DFT results

Crystal; Space group; System; Theory; Calculated E_g [eV]; lab value
orthorhombic Cd2SeTe; Pmn2_1, no. 31; -; HSE06@PBE; 1.03; -
rhombohedral CdZnSe2; R3m, no. 160; fixed MgZnSe2 cell; PBE+D3(BJ); 0.87; unstrained CdZnSe2 (alloy, F-43m): band gap 2.1 eV (experimental value quoted from Adachi's 2009 compilation)
LaLuGeI2; -; sheet, +2.4% biaxial strain in its plane; DFT (PBE); 0.47; -
orthorhombic Sc3InN4; Pmmm, no. 47; shear strain of +4.5% between the [100] and [010] directions; DFT (PBE); 0.58; -
orthorhombic InAlAs2; Pmn2_1, no. 31; -; GW (G0W0 from PBE); 1.28; -
6H-SiC; P6_3mc, no. 186; -; GW (G0W0 from PBE); 2.87; band gap 2.9 eV (6H)
monoclinic YLuTa2O8; P2, no. 3; 4.5 GPa; DFT (PBEsol); 3.97; -
AuGaSTe; R3m; at 1 GPa; r2SCAN+rVV10; 0.00; -
HfGeO4; I41/a; -; HSE06@PBE; 6.21; -
SiO2; Cc; +2% uniaxial strain along [010]; DFT (PBE); 5.46; unstrained SiO2 (quartz, P3121): band gap 9.0 eV (approximate)
cubic TiO2; Fm-3m, no. 225; fixed HfO2 cell; DFT (PBEsol); 0.98; unstrained TiO2 (phase not stated): band gap 3.0 eV (298 K)
monoclinic GeSiO4; C2, no. 5; -; WC; 4.19; -